Simulation summary

When Sn3Cl4Br2 (space group P-3m1, No. 164) is calculated with SCAN+rVV10, the volume per atom is 30.5 A^3/atom. When Sr2Mo2CP2 (space group C2/m, No. 12) ((100) in-plane biaxial strain of +2%) is calculated with MACE-MPA-0 (machine-learned potential), the volume per atom is 20.5 A^3/atom. We ran HISS on Pb3BeSSe3 (space group Cm, No. 8) and found that its volume per atom is 27.6 A^3/atom. We ran revTPSS on Ge3P4 (space group P-43m, No. 215) and found that its volume per atom is 20.3 A^3/atom. When HP1-SiS2 is calculated with rev-vdW-DF2, the volume per atom is 22.6 A^3/atom. In the lab, SiS2 (I-42d) shows a volume of 21.34 Å³/atom (diffraction). When open-framework Si (Si24) (space group Cmcm) is calculated with MS0, the volume per atom is 21.7 A^3/atom. Experimentally, Si (Fd-3m) has a volume of 20.02 Å³/atom (300 K, diffraction). We ran WC on LaLuGeN2O2 (space group P3m1, No. 156) and found that its volume per atom is 16.3 A^3/atom. We ran rVV10 on NbWMoSe6 (space group P3m1, No. 156) and found that its volume per atom is 21.7 A^3/atom.